First-principles data

r2SCAN meta-GGA run on CaGe in Pnma finished: volume = 25 Å³/atom
r2SCAN+rVV10 run on trechmannite (AgAsS₂) finished: volume = 23 Å³/atom; vs experimental value: volume 21.44 Å³/atom (diffraction)